According to PBE+D3(BJ), β-gallium(II) sulfide (input structure in space group P63/mmc) has a volume of 21.6 Å³ per atom. Experiment gives it a volume of 21.57 Å³/atom (diffraction).
According to DFT-PBE, InAlPSb (space group R3m) (+3% biaxial strain in the (0001) plane) has a strain normal to the (0001) plane of -1.526 %.
According to LAK, rhombohedral CoPdOS (space group R3m) (-2% equibiaxial strain in (11-20)) (remark: doubtful) has a density of states within about 0.2 eV of the Fermi level of 0.163 states/eV per atom.
According to LAK, CoCu (space group P-6m2) (remark: doubtful: it includes the strain energy of another functional's geometry) has an energy of formation of 0.13 eV per atom.
At the MACE-MPA-0 (machine-learned potential) level, monoclinic TaAsO (space group P21/c) (remark: without LO-TO splitting) shows a top optical phonon of 440 cm⁻¹.
At the DFT-PBEsol level, InGaN2 (space group P3m1) (P3m1 order with 25% unlike pairs) shows a volume of 13.4 Å³ per atom.
At the PET-OMat-S (machine-learned potential) level, trigonal ordered Cd0.5Zn0.5Te (space group P3m1) (-0.8% equibiaxial strain in (0001)) shows a volume of 32.5 Å³ per atom.
At the PET-OMat-S (machine-learned potential) level, trigonal AlInBN3 (space group P3m1) shows a volume of 10.8 Å³ per atom.
At the DFT-r2SCAN level, orthorhombic titanium orthosilicate (TiSiO4) (space group Pnc2) (-2% equibiaxial strain in (001)) shows a hole mass (harmonic mean over directions) of 1.721 m_e.
At the DFT-PBE level, KSbO2S (space group P4mm) (+4.5% shear strain between [001] and [110]) (remark: doubtful) shows a density of states within about 0.2 eV of the Fermi level of 0.298 states/eV per atom.
At the DFT-PBEsol level, a 2D sheet of HfSSe shows a mean electron mass of 0.35 electron masses.
According to DFT-r2SCAN, trigonal SnNb2O6 (space group P-3m1) (remark: doubtful) has a mean electron mass of 1.36 electron masses.